Calculated properties

AgIr3 [P4/mmm]
functional: LDA
density of states within about 0.2 eV of the Fermi energy: 0.720 states/eV per atom
mean Fermi velocity ⟨vF⟩: 5.343 10⁵ m/s

Nb2CN [P4/mmm]
functional: PBEsol
calculated density: 8.175 g/cm^3
avg. NN distance rNN: 2.206 angstrom
unit cell dimension a: 3.119 angstrom
c: 4.422 angstrom
avg. NN distance at the Nb site (6 neighbors): 2.207 angstrom

rutile-type ruthenium oxide, +2.25% strain along [110], no Poisson relaxation
functional: r2SCAN
density of states within about 0.2 eV of the Fermi energy: 0.514 states/eV per atom
directionally averaged bare plasma frequency: 3.398 eV
direction-averaged ρλ: 13.76 10⁻¹⁶ Ω m²
energy relative to the unstrained structure: 8.337 meV per atom
uniaxial stress (tension positive): 11.13 GPa
measured: unstrained RuO2 (P42/mnm): plasma energy = 5.22 eV (Drude term of Drude-Lorentz fit, bulk)

β-MgPd3 [Pm-3m]
functional: PBEsol
E_form: -0.45 eV atom⁻¹

hcp lanthanum metal [P63/mmc]
functional: PBEsol
bulk modulus B0: 27 GPa
measured: La (4-layer polytype, P63/mmc): bulk modulus = 27.9 GPa (CRC handbook value)

NaTaN2 [R-3m]
functional: BLYP
calculated lowest direct bandgap: 1.914 eV

calcium dichloride [Fm-3m]
functional: PBEsol
polycrystalline Poisson's ratio ν (Hill average): 0.346
longitudinal acoustic velocity (polycrystalline average): 5.000 km/s
transverse acoustic velocity vT in polycrystalline form: 2.424 km/s
elastic Debye temperature θD: 280.3 K

β-cristobalite silicon dioxide [I-42d], +1% isotropic strain within the (001) plane
functional: rSCAN
hole effective mass mh* harmonically averaged over directions: 2.997 m_e
energy relative to the unstrained structure: -0.239 meV per atom
half-trace of the in-plane stress tensor (compression negative): 0.390 GPa